DFT results

- SbP$_{5}$ (P2$_{1}$/m, #11): r²SCAN absorption cross section per unit volume of a small sphere in water from 400 to 700 nm 8.3 μm²/μm³, absorption cross section per unit volume of a small sphere in water from 700 to 1350 nm 1.6 μm²/μm³
- Ga$_{5}$Cu$_{2}$Ti$_{4}$ (P2/m, #10): r²SCAN E$_{f}$ -0.39 eV per atom
- PdMg$_{5}$ (P4/mmm, #123): r²SCAN spectral width of the indefinite-permittivity range 0.00 eV, average imaginary part of the interband relative permittivity (800–2500 nm) 53
- FeY$_{2}$SbO$_{7}$ (Imma, #74): r2SCAN+U modulus of rigidity 103 GPa, elastic modulus (E) 260 GPa, Poisson's ratio ν 0.27, volumetric mass density 5.79 g/cm³, bulk modulus 188 GPa, elastic anisotropy (universal index) 0.03; vs experiment: FeY2SbO7 (pyrochlore, Fd-3m): density = 5.811 g/cm³ (powder, calculated from X-ray cell)
- CrCaO$_{4}$ (Cmcm, #63): r²SCAN principal EFG component V$_{zz}$ at the Ca site -2.21 ×10²¹ V/m², Ca-site field-gradient asymmetry parameter 0.29, magnitude of C$_{Q}$(Ca) 2.18 MHz, highest ν$_{NQR}$(Ca) 0.463 MHz, principal EFG component V$_{zz}$ at the Cr site 0.33 ×10²¹ V/m², Cr-site field-gradient asymmetry parameter 0.23; vs experiment: CrCaO4 (I41/amd): quadrupole coupling = 0.96 MHz (for Ca, for ⁴³Ca, by solid-state nuclear magnetic resonance, on a powder)
- Sr2Rh5Zn12 (R-3m): r²SCAN N_4d(E$_{F}$) of Sr in states/(eV·Sr atom) 0.96, N_4d(E$_{F}$) of Rh in states/(eV·Rh atom) 1.11, N_3d(E$_{F}$) of Zn in states/(eV·Zn atom) 0.015
- PdF$_{2}$ (Pa-3, #205): r²SCAN mean atomic spin moment of palladium including its induced spin density 2 μ_B
- InLaCs$_{2}$Cl$_{6}$ (P2$_{1}$/c, #14): r2SCAN+rVV10 closest La–Cl contact distance 2.78 Å, closest In–Cl contact distance 3.07 Å, closest Cs–Cl contact distance 3.46 Å